Simulation summary

crystal; space group; case; experimental value; functional; remark; result
tetragonal AuCuHgSnS4; I-4; -; -; SCAN+rVV10; -; atomic volume 22.2 A^3/atom
CuAgGa2O4; P2/m; -; -; DFT (PBEsol); -; ΔEf -1.35 eV per atom
KBiO2; C2/c; +2% biaxial strain in the (010) plane; -; DFT (PBEsol); -; static dielectric constant ε0 15.2
monoclinic Ge2TeS2Se; Cm; -; -; optB88-vdW; doubtful: it includes the strain energy of another functional's geometry; E_mix (ref. Ge2S3Se and Ge2Te3Se, both Cm) 17.42 meV atom⁻¹
hexagonal RbAgTe; P-6m2; -; -; vdW-DF3-opt2; -; "second-order elastic constant C33 29.59 GPa; second-order elastic constant C44 10.90 GPa; VRH Poisson's ratio 0.265; aggregate compressional wave velocity VP 2.984 km s⁻¹; S-wave velocity of the polycrystalline material 1.688 km s⁻¹; Debye characteristic temperature from elastic data 172.4 K"
orthorhombic Ti3Au2NiInAl2; Amm2; with the lattice vectors of Ti3Ir2NiInAl2; -; DFT (r2SCAN); -; density of states within about 0.2 eV of the Fermi energy 0.670 states/eV per atom
tetragonal Pt3Cu; I4/mmm; -; -; MACE-MPA-0 (machine-learned potential); -; atomic volume 14.7 A^3/atom
D03 Fe3Ge; -; +3% biaxial strain parallel to (110), zero out-of-plane strain; unstrained Fe3Ge (Fm-3m): saturation moment per atom = 1.323 μB (saturation magnetisation); r2SCAN+rVV10; -; total magnetic moment per atom 1.90 μ_B/atom
AgZnGaS3; Cm; -; -; DFT (PBEsol); doubtful; "average high-frequency dielectric constant 7.186; zero-frequency electronic refractive index (directional average) 2.681"
rhombohedral Ba2AuP; R3m; -; -; optB88-vdW; -; atomic volume 36.8 A^3/atom
tetragonal LiAgGa2S4; I-42m; -; -; DFT (r2SCAN); -; static dielectric constant ε0 8.2
rhombohedral Ba2AuSi; R3m; -; -; PET-OMAD-S (machine-learned potential); without LO-TO splitting; highest phonon wavenumber at q = 0 (without LO–TO splitting) 249 cm⁻¹
Ti2TaN3; I4/mmm; -; -; LAK; -; density of states within about 0.2 eV of the Fermi energy 0.422 states/eV per atom
trigonal Pd2In3; P-3m1; -1.2% [0001] uniaxial strain; -; optB88-vdW; -; calculated electronic band gap 0.00 eV
orthorhombic Zr3Mg; Pmmm; with the lattice vectors of Zr3Zn; -; HISS; without LO-TO splitting; highest phonon wavenumber at q = 0 (without LO–TO splitting) 284 cm⁻¹
orthorhombic Na4Cu2PSb; Amm2; -; -; PET-OMat-S (machine-learned potential); -; ΔEf -0.33 eV per atom
monoclinic HfZr2N; C2; -0.5% [100] uniaxial strain; -; hybrid DFT (HSE06); -; "density of states within about 0.2 eV of the Fermi energy 0.232 states/eV per atom; strain energy 0.286 meV atom⁻¹; longitudinal stress in uniaxial tension (+) or compression (−) -0.993 GPa"
tetragonal ScNbMoGa; P4mm; -; -; hybrid DFT (HSE06); -; "density of states within about 0.2 eV of the Fermi energy 0.518 states/eV per atom; mean magnitude of the group velocity on the Fermi surface 4.117 10⁵ m/s"
tetragonal Ca2IrZnC; P4/mmm; -; -; DFT (r2SCAN); -; "mass per unit volume 5.849 g/cm^3; average nearest-neighbor distance 2.422 Å; lattice parameter a 5.088 Å; c-axis lattice parameter 3.835 Å; mean distance between the zinc site and the 22 closest atoms 3.644 Å"
monoclinic In3GaP3As; Cm; with the lattice vectors of In3GaP3Sb; -; hybrid DFT (HSE06); -; calculated minimum direct band gap 0.798 eV
cubic Ag3Zn; Pm-3m; -; -; DFT (PBEsol); -; "EPC constant λ 0.259; electron mean free path at 300 K 20.80 nm"
rhombohedral vanadium(III) oxide; -; under uniaxial strain of +2.4% in the [0001] direction, other dimensions fixed; -; DFT (r2SCAN); doubtful: two programs disagree under PBEsol; degree of spin polarisation around EF 100 %
Mg6SnAl; P4/mmm; on the lattice of Mg6GaAl; -; optB88-vdW; doubtful: the k-mesh, or the interpolation on it, may be too coarse; density of states within about 0.2 eV of the Fermi energy 0.413 states/eV per atom
orthorhombic Cs2Sn2Br5Cl; Pmc21; -; -; PET-OMAD-S+D3(BJ) (machine-learned potential); -; bulk modulus B0 19 GPa
CdZnSnSe4; I-4; -; -; DFT (PBEsol); -; ΔEf -0.48 eV per atom
monoclinic TiAl (titanium aluminide); P21/m; -; -; DFT (r2SCAN); -; "density of states within about 0.2 eV of the Fermi energy 0.915 states/eV per atom; direction-averaged ωp 3.668 eV; product of resistivity and electron mean free path, averaged over directions 12.65 10⁻¹⁶ Ω m²"
KRhSe2; R3m; -; -; RPA@r2SCAN; -; ΔEf -0.84 eV per atom
tetragonal Pt3CuAl2; P4/mmm; -; -; DFT (PBEsol); doubtful: the cell is unstable against strain in DFT; "second-order elastic constant C11 213.0 GPa; second-order elastic constant C12 238.9 GPa; second-order elastic constant C13 153.8 GPa; second-order elastic constant C33 378.2 GPa; second-order elastic constant C44 89.55 GPa"
rhombohedral LiAgPb2Cl6; R3; -; -; DFT (PBEsol); -; effective mass of electrons 1.37 m_e
C15 YbCo2; -; (001) in-plane biaxial strain of +1%; -; DFT (PBEsol); -; "mass per unit volume 11.17 g/cm^3; average nearest-neighbor distance 2.609 Å; distance from ytterbium to the closest atom in its first coordination shell 2.879 Å; longest Yb–X distance (X = first-shell neighbor) 3.040 Å; relative change in the (001) interplanar spacing -1.259 %"
cubic Ru2CuAl; Fm-3m; -; -; PET-OMat-S (machine-learned potential); -; ΔEf -0.07 eV per atom
AgHg2InSe4; I-42m; -3% biaxial strain in the (001) plane; -; rev-vdW-DF2; -; atomic volume 29.3 A^3/atom